## zircon (ZrSiO4), (1 1 0) face, d_slab = 9.4 Å
PBE0@PBE results
electron affinity: 2.44 eV

## (1 1 0) rock-salt YN surface, d_slab = 5.1 Å
LDA results
remark: doubtful: it includes the strain energy of another functional's geometry
surface energy: 2.83 J/m²

## GeSiC2 (No. 156)
PBEsol results
static dielectric constant: 10.8

## CuAgGeSe3 (No. 8)
MACE-MPA-0 (machine-learned potential) results
remark: without LO-TO splitting
highest zone-center phonon: 244 cm⁻¹

## GaIn2P3 (No. 36)
HSE06@PBE results
calculated band gap: 1.53 eV

## PbGe3 (No. 156)
r²SCAN results
density of states within about 0.2 eV of the Fermi level: 0.117 states/eV per atom

## 2H-SiGe, neutral Si vacancy, Ge-rich environment, 36 atoms per supercell
PBEsol results
remark: doubtful: it includes the strain energy of another functional's geometry
formation energy: 2.49 eV

## (11-20) CuPt-ordered In2AsSb surface (No. 160), d_slab = 6.8 Å
HSE06 results
calculated smallest direct gap: 1.098 eV
experiment: InAs0.50Sb0.50 (alloy, zinc blende, F-43m): band gap = 0.11 eV (film, 5 K, magneto-infrared transmission)

## NbLaBa2O6 (No. 12)
PBEsol results
volume: 15.9 Å³ per atom
experiment: volume = 16.10 Å³/atom (diffraction)

## (1 1 0) PbZnPdRu surface (No. 99), d_slab = 9.1 Å
rev-vdW-DF2 results
remark: doubtful: it includes the strain energy of another functional's geometry
surface energy: 0.85 J/m²

## TaSe2 (P63/mmc)
PBE results
calculated band gap: 0.00 eV
experiment: band gap = 0 eV (a metal, no gap)

## MgZr3 (Pm-3m)
PBE results
density of states within about 0.2 eV of the Fermi level: 1.016 states/eV per atom

## InAl5As6 (No. 8)
PBE results
remark: doubtful: it includes the strain energy of another functional's geometry
formation energy: -0.44 eV per atom

## NiB (Cmcm), (100) surface, 7.2 Å film
PBE results
work function: 5.03 eV

## Al4CuRu (No. 97)
PET-OMat-S (machine-learned potential) results
remark: without LO-TO splitting
highest zone-center phonon: 364 cm⁻¹

## Sb4S3Se3 (No. 26), two-dimensional crystal, number of layers: 1
rev-vdW-DF2 results
remark: doubtful
ionization energy: 5.68 eV

## (10-10) wurtzite GaP surface, d_slab = 10.0 Å
PBE0@PBE results
calculated smallest direct gap: 2.911 eV
experiment: GaP (P63mc): band gap = 2.19 eV (nanostructure, film, 10 K, photoluminescence excitation)

## AlTlBr4 (No. 12)
vdW-DF-cx results
electron effective mass: 0.79 electron masses

## (11-20) CdMgSe2 surface (No. 166), d_slab = 3.9 Å
SevenNet-0 (machine-learned potential) results
surface energy: 0.29 J/m²

## Ca3Hg2 (P4/mbm), (100) surface, 8.4 Å film
PBEsol results
calculated band gap: 0.00 eV

## monoclinic Ga2S3 (Cc), (010) surface, 12.6 Å film
LDA results
surface energy: 0.62 J/m²

## GaInSe2 (No. 187), Al-on-Ga substitution, 1-in-8 replacement
PBE+D3(BJ) results
lattice constant a: 3.899 Å
lattice constant c: 16.26 Å
mean distance from the doped site to its 4 nearest neighbours: 2.472 Å
change in volume per atom: 0.105 %

## hexagonal MoTe2, two-dimensional crystal, 3-layer slab
rev-vdW-DF2 results
electron effective mass: 0.53 electron masses

## (0 0 1) CsSbO2 surface (No. 15), d_slab = 4.7 Å
LAK results
electron affinity: 1.79 eV

## ThB6 (Pm-3m), (311) surface, 3.7 Å film
PBEsol results
work function: 4.06 eV
experiment: ThB6 (Pm-3m): work function = 2.92 eV (Richardson constant 0.3 A/cm2K2)

## NbTa2K3O9 (No. 123), neutral O vacancy (site 2 of 4), 30-atom supercell
PBEsol results
remark: doubtful: the moment doesn't fit the electron count, so bands are partly filled on this k-mesh
net spin moment of the cell: 0.886 μB
largest spin moment on one atom: 0.060 μB

## Si3GeC2 (P21)
PBEsol results
mean distance from C to its 4 nearest neighbours: 1.960 Å

## Ti4HfN5 (No. 71)
PBE results
volume: 10.1 Å³ per atom

## Ga3SbS4 (No. 139)
PBE results
bulk modulus: 60 GPa

## SnSiO4 (I-4), (100) surface, 5.3 Å film
PBE results
ionization energy: 7.69 eV

## In2SbBi, (11-20)-oriented film, ~7 Å thick ({110} of the parent cubic lattice)
rSCAN results
calculated smallest direct gap: 0.423 eV

## ZnMgK2F6 (No. 225)
PBE results
mean electronic relative permittivity: 2.168
long-wavelength refractive index (mean over directions): 1.473
birefringence (extraordinary less ordinary index): 0.000